Simulation summary

ordered Ga₀.₇₅Al₀.₂₅As₀.₂₅Sb₀.₇₅ [Cm, no. 8]
functional: DFT-r2SCAN
crystallographic density D_x: 5.129 g cm⁻³
nearest-neighbor distance averaged over all atoms: 2.559 angstrom
unit cell dimension a: 14.13 angstrom
b lattice parameter: 4.265 angstrom
lattice parameter c: 7.382 angstrom
conventional unit cell angle β: 100.0 °

MnP-type WP [Pnma], -2% uniaxial strain along [100]
functional: DFT-r2SCAN
electron-phonon coupling parameter: 0.499
electron mean free path λ (300 K): 4.367 nm
observed: unstrained WP (Pnma): electron–phonon coupling constant = 0.453 (single crystal, by McMillan's formula, McMillan formula)

Mg4ZnSe2Te3 [R3m]
functional: DFT-PBEsol
lowest Γ-point phonon frequency excluding acoustic modes (imaginary reported as negative): 23.70 cm^-1

GeNbNi [I4/mmm, no. 139]
functional: DFT-HSE06
average volume per atom: 14 Å³ per atom

AlSeCl [P-1]
functional: DFT (LDA)
average volume per atom: 24 Å³ per atom

La3Fe2RuCo6 [C2/m]
functional: DFT-r2SCAN
crystallographic density D_x: 7.304 g cm⁻³
nearest-neighbor distance averaged over all atoms: 2.512 angstrom
unit cell dimension a: 7.145 angstrom
b lattice parameter: 12.36 angstrom
lattice parameter c: 5.588 angstrom
conventional unit cell angle β: 115.1 °

NaCaInF6 [P3]
functional: DFT-PBEsol
remark: without LO-TO splitting
ω_max(Γ): 424 cm^-1

cubic caesium lead chloride [Pm3̄m, no. 221]
functional: DFT-PBEsol
average volume per atom: 35 Å³ per atom
observed: volume = 35.22 Å³/atom (diffraction)

ordered Ba₂MgSb₁.₅As₀.₅ [Cm, no. 8]
functional: DFT-PBEsol
average volume per atom: 36 Å³ per atom

3C-carborundum [F4̄3m, no. 216], +1.5% equibiaxial strain in (110), other strain components zero
functional: DFT-r2SCAN
nearest-neighbor distance averaged over all atoms: 1.899 angstrom
smallest first-neighbour distance of silicon: 1.899 angstrom
distance from Si to its farthest first-shell neighbor: 1.912 angstrom

Y3Zn2Ga [P-3m1]
functional: DFT-PBEsol
bulk modulus: 70 GPa

ordered Sr₀.₅Ca₁.₅GeO₄ [Pm, no. 6], in the SrCa₃Sn₂O₈ lattice
functional: DFT-HSE06
lowest Γ-point phonon frequency excluding acoustic modes (imaginary reported as negative): -197.6 cm^-1

Be2Si2PSb3 [C2]
functional: HSE12s
calculated band gap: 1.0 eV

ordered Ba₀.₅Sr₀.₅LuSe₃ [Cm, no. 8]
functional: r2SCAN+D3(BJ)
remark: doubtful
electron effective mass m*: 1.79 mₑ

Cu2Ag2Zn [I4/mmm], on the lattice of Pd2Ag2Zn
functional: WC
DOS near E_F (about ±0.2 eV): 0.302 states/eV per atom

ordered TiNbSe₀.₅S₀.₅ [Imma, no. 74], +1.12% [010]/[001] shear strain
functional: HSE12s
DOS near E_F (about ±0.4 eV): 0.466 states/eV per atom

CrNb₆ [C2/m, no. 12], -1% uniaxial deformation along [100]
functional: DFT-r2SCAN
unit cell dimension a: 10.13 angstrom
b lattice parameter: 3.245 angstrom
lattice parameter c: 7.375 angstrom
crystallographic density D_x: 8.469 g cm⁻³
nearest-neighbor distance averaged over all atoms: 2.722 angstrom
smallest first-neighbour distance of niobium: 2.673 angstrom

C₃Lu₂N₆ [R32, no. 155], biaxially strained by +1.5% in the (101̄0) plane
functional: DFT-r2SCAN
average volume per atom: 15 Å³ per atom
observed: unstrained C3Lu2N6 (R32): volume = 15.16 Å³/atom (293 K, diffraction)

Al₂As₂GaP [I4̄m2, no. 119]
functional: DFT-PBEsol
bulk modulus: 76 GPa

AgAlIn₄Se₈ [P4̄2m, no. 111]
functional: PET-OMAD-S (machine-learned potential)
formation energy: -0.5 eV per atom

alpha-lithium boronitride, at a pressure of 5 GPa
functional: DD-RSH-CAM
calculated direct gap E_g,dir: 6.294 eV

As₄B₃In₄Sb₃ [R3m, no. 160]
functional: vdW-DF-C09
DOS near E_F (about ±0.4 eV): 0.301 states/eV per atom

Al₂SeTe₃Zn [P1, no. 1], -1.5% uniaxial deformation along [001]
functional: DFT-PBEsol
lowest Γ-point phonon frequency excluding acoustic modes (imaginary reported as negative): 62.13 cm^-1
mean clamped-ion dielectric constant: 8.284
orientationally averaged refractive index in the long-wavelength limit: 2.878

Cu₂GaMn [P4/mmm, no. 123]
functional: DFT-r2SCAN
remark: not the ground state
DOS near E_F (about ±0.2 eV): 0.518 states/eV per atom
mean Fermi speed: 5.896 10⁵ m/s
spin polarization ratio near the Fermi energy: -35.78 %
maximum atom-resolved spin moment: 3.790 Bohr magnetons

CrGe₄V₃Zr₄ [C2/m, no. 12]
functional: DFT-PBEsol
DOS near E_F (about ±0.4 eV): 0.529 states/eV per atom

YAP (yttrium monoaluminate), +2.4% uniaxial deformation along [100]
functional: rMS-RPBEl
calculated direct gap E_g,dir: 6.036 eV

AgCuPS₄ [I4̄, no. 82]
functional: PET-OMAD-S (machine-learned potential)
bulk modulus: 44 GPa

ordered Cd₀.₂Zn₀.₈Se [R3m, no. 160]
functional: PET-OMAD-S (machine-learned potential)
average volume per atom: 23 Å³ per atom

strontium hafnium oxide (SrHfO₃) [R3̄c, no. 167]
functional: DFT (LDA)
formation energy: -3.7 eV per atom
observed: SrHfO3 (Pnma): formation enthalpy = -1784 kJ/mol (298 K, Kubaschewski's thermochemical tables)

CuS₆Y₃ [P1̄, no. 2]
functional: MACE-MPA-0 (machine-learned potential)
lowest Γ-point phonon frequency excluding acoustic modes (imaginary reported as negative): 51.71 cm^-1

InGa3AlSb5 [R3m]
functional: HISS+SOC
calculated band gap: 0.5 eV

Au₃CaY₂ [P4/mmm, no. 123]
functional: PET-MAD-S 1.6 (machine-learned potential)
remark: without LO-TO splitting
ω_max(Γ): 183 cm^-1